First-principles data

At the r2SCAN level, Al<sub>5</sub>N<sub>2</sub>P<sub>3</sub> (R3m) (remark: doubtful) shows a lattice constant c of 44.26 Å.

According to HSE06, CsKLiP (R3m) (remark: doubtful: two programs disagree under PBEsol) has a lattice constant c of 23.69 Å.

At the r²SCAN+rVV10 level, Mo<sub>4</sub>HfSe<sub>9</sub>Te (P3m1) (remark: doubtful: two programs disagree under rVV10) shows a lattice constant c of 31.88 Å.

According to r²SCAN+D3(BJ), 4Hb-TaS2 (P63/mmc) (-2.25% biaxial strain in the (11-20) plane) has a lattice constant c of 23.23 Å, a density of 7.351 g/cm³, a mean distance to the nearest neighbour of 2.445 Å, a shortest distance from S to its first shell of neighbours of 2.443 Å, a longest distance from S to its first shell of neighbours of 2.467 Å and a strain normal to the (11-20) plane of 0.849 %. As measured, unstrained TaS2 (4Hb, P63/mmc) has a = 3.332, c = 23.62 Å. As measured, unstrained TaS2 (trigonal) has a density of 7.16 g/cm³ (powder, x-ray diffraction).

According to HSE06, CdCN2 (I-42d) (-1.5% biaxial strain in the (100) plane) has a lattice constant c of 5.522 Å, a density of 3.716 g/cm³, a mean distance to the nearest neighbour of 1.465 Å, a shortest distance from N to its first shell of neighbours of 1.221 Å, a longest distance from N to its first shell of neighbours of 1.221 Å and a strain normal to the (100) plane of 2.781 %.

According to r2SCAN, lanthanum copper silicide (LaCuSi<sub>3</sub>) (Fmm2) has a lattice constant c of 9.309 Å, a density of 5.359 g/cm³, a mean distance to the nearest neighbour of 2.569 Å and a mean distance from Cu to its 5 nearest neighbours of 2.422 Å.

At the r2SCAN level, yttrium iridium boride (YIr<sub>2</sub>B<sub>2</sub>) (Fddd) (remark: doubtful: two programs disagree under PBEsol) shows a lattice constant c of 10.79 Å. In experiments on YIr2B2 (Fddd), a = 5.751, b = 9.247, c = 10.832 Å (diffraction, on the paper's own axes).

According to r2SCAN, 10H-ZnS (P63mc) (+1.5% biaxial strain in the (11-20) plane) has a lattice constant c of 31.60 Å, a density of 4.059 g/cm³, a mean distance to the nearest neighbour of 2.343 Å, a shortest distance from S to its first shell of neighbours of 2.343 Å, a longest distance from S to its first shell of neighbours of 2.359 Å and a strain normal to the (11-20) plane of -1.131 %. Measurements on unstrained ZnS (phase not stated) find a density of 4.04 g/cm³. Measurements on unstrained ZnS (wurtzite 10H, P63mc) find a = 3.824, c = 31.2 Å.